Calculated properties

With PBEsol, we obtain for rhombohedral Al1 In3 Sb4 (space group R3m) (+4.5% isotropic strain within the (0001) plane) a V/N of 35.4 Å^3/atom.
Calculations on Mo2S3Se (space group P3m1) (+0.5% uniaxial strain along [11-20]) with PBE+D3(BJ) yield a calculated electronic band gap of 0.69 eV. Experimentally, Mo2S3Se (alloy, P63/mmc) has an optical gap of 1.79 eV (1 layer, photoluminescence).